Simulation summary

Crystal; Symmetry; Case; Theory; Remark; Result; lab value
NaZr3O6; Cm; -; GGA-PBEsol; -; formation energy per atom -3.10 eV per atom; -
CuNCO; Cm, no. 8; -; TASK; doubtful; harmonic mean of the directional hole effective masses 3.748 m0; -
Rb2SiH6; Fm-3m, no. 225; -; HSE; -; calculated bandgap energy 3.16 eV; -
HfK2HF5; Amm2, no. 38; P = 16 GPa; HSE; doubtful: two programs disagree under PBEsol; index of refraction n for 193 nm light 1.772; -
Mo3Nb2Ti; Cmmm, no. 65; -0.75% (010) biaxial strain; GGA-PBEsol; -; "mean density of states in a window of roughly ±0.2 eV centred on EF 0.983 states/eV per atom; E_strain 1.311 meV per atom; average in-plane stress (tensile positive) -1.727 GPa"; -
HfFe2O; Cmmm; spins parallel; HSE; -; calculated bandgap energy 0.00 eV; -
Zn2Pd3Pt3; Pmmm; -; r²SCAN; -; "crystallographic density Dx 14.62 g cm⁻³; average distance from each atom to its closest neighbor 2.727 Å; a-axis lattice constant 3.912 Å; b-axis length 3.927 Å; unit-cell edge length c 7.653 Å; ⟨dNN⟩ (Zn site, 12-fold coordination) 2.750 Å"; -
silica; P21/c, no. 14; -3% (001) biaxial strain; non-SCC DFTB (tight binding); -; V/N 14.5 Å³/atom; unstrained SiO2 (P3121): volume = 12.62 Å³/atom (diffraction)
Pt4Y3As4; Immm, no. 71; -; WC; doubtful: it includes the strain energy of another functional's geometry; formation energy per atom -0.98 eV per atom; -
BiZnPd5; P4/mmm, no. 123; +3% (001) biaxial strain; r²SCAN; doubtful; "mean density of states in a window of roughly ±0.2 eV centred on EF 0.541 states/eV per atom; E_strain 8.056 meV per atom"; -
MnCoB2; Pmc21; at 4 GPa; PET-OMat-S (machine-learned potential); -; V/N 7.9 Å³/atom; -
Al2NiCo2; R3m, no. 160; -; PBEsol+SOC; -; magnetic moment per atom 0.40 μB/atom; -
Bi3Ag2Au4; C2/m, no. 12; -; HSE; -; mean density of states in a window of roughly ±0.2 eV centred on EF 0.338 states/eV per atom; -
C20H16; P-1, no. 2; P = 3 GPa; HISS; -; "calculated minimum direct band gap 3.909 eV; harmonic mean of the directional hole effective masses 2.165 m0"; -
Al2Ga2BAs5; R3m, no. 160; -; HSE; -; calculated bandgap energy 0.94 eV; -
Ni3IrV4; R-3m, no. 166; -; MACE-MPA-0 (machine-learned potential); -; "elastic tensor component C11 282.6 GPa; elastic tensor component C12 172.4 GPa; elastic tensor component C13 121.5 GPa; elastic tensor component C33 300.5 GPa; elastic tensor component C44 -20.01 GPa"; -
PtNiCu2Al6; P3m1; +0.5% biaxial strain in the (0001) plane; r²SCAN; -; calculated bandgap energy 0.00 eV; -
Hg3Sn3Se5Te; P3m1, no. 156; -; MACE-MPA-0 (machine-learned potential); -; lowest optical phonon frequency at Γ (imaginary shown as negative) -36.01 1/cm; -
NiFe7; Fm-3m, no. 225; -; rVV10; not the ground state; magnetic moment per atom 2.30 μB/atom; -
GaInLi2S4; I-42m, no. 121; -; LDA (VWN); -; calculated minimum direct band gap 1.838 eV; -
NiMn5; Amm2, no. 38; +3% [010] uniaxial strain; r²SCAN; -; "mean density of states in a window of roughly ±0.2 eV centred on EF 1.272 states/eV per atom; E_strain 7.770 meV per atom; axial stress under uniaxial loading (tensile positive) 7.503 GPa"; -
titanium disulfide; R-3m, no. 166; P = 1 GPa; r2SCAN+D3(BJ); -; ΔV/V -2.833 %; -
NiPt2Ta; Pmmn, no. 59; -; rev-vdW-DF2; -; calculated bandgap energy 0.00 eV; -
Lu2CN2O2; P63/mmc; -; r²SCAN; -; CBM effective mass 0.62 m0; -
Al2Ni5U; I4/mmm, no. 139; -; r2SCAN-L; -; "mean density of states in a window of roughly ±0.2 eV centred on EF 0.864 states/eV per atom; electron spin polarization in an energy window around EF 65.88 %; highest spin magnetic moment among all atomic sites 1.577 Bohr magnetons"; -
BiCuSr; P-6m2, no. 187; -; PET-MAD-S 1.6 (machine-learned potential); -; "arithmetic mean of the Voigt and Reuss shear moduli 29.13 GPa; isotropic Young's modulus in the Voigt–Reuss–Hill (VRH) scheme 72.03 GPa; elastic tensor component C11 100.4 GPa; elastic tensor component C12 32.14 GPa; elastic tensor component C13 20.41 GPa; elastic tensor component C33 71.88 GPa"; -
Mn3CrV4; P4/mmm, no. 123; -; PET-OMat-S (machine-learned potential); -; lowest optical phonon frequency at Γ (imaginary shown as negative) 91.81 1/cm; -
Sn6N6TeS2; P-31m, no. 162; -; HSE; -; "mean density of states in a window of roughly ±0.4 eV centred on EF 0.141 states/eV per atom; elastic tensor component C11 228.7 GPa; elastic tensor component C12 100.9 GPa; elastic tensor component C13 85.27 GPa; elastic tensor component C33 202.7 GPa; elastic tensor component C44 16.36 GPa"; -
Fe2As2TeSe; P-1, no. 2; -; revM11; -; calculated bandgap energy 6.10 eV; -
AlAuSr2; Amm2, no. 38; -; GGA-PBEsol; -; "mean density of states in a window of roughly ±0.2 eV centred on EF 0.826 states/eV per atom; Fermi-surface average of vF 3.688 10⁵ m/s; arithmetic mean of the Voigt and Reuss shear moduli 11.36 GPa; isotropic Young's modulus in the Voigt–Reuss–Hill (VRH) scheme 30.69 GPa; Hill-averaged Poisson ratio 0.350; longitudinal wave velocity of the polycrystalline aggregate 3.015 km/s"; -
Al8NiTa2Ti; Fmmm, no. 69; Fmmm atomic arrangement with 100% mixed pairs; PET-OMat-S (machine-learned potential); -; formation energy per atom -0.27 eV per atom; -
Ta2FeBa3O9; P-3m1, no. 164; -; optB88-vdW; -; "mean density of states in a window of roughly ±0.4 eV centred on EF 0.220 states/eV per atom; electron spin polarization in an energy window around EF -100 %; highest spin magnetic moment among all atomic sites 3.610 Bohr magnetons"; -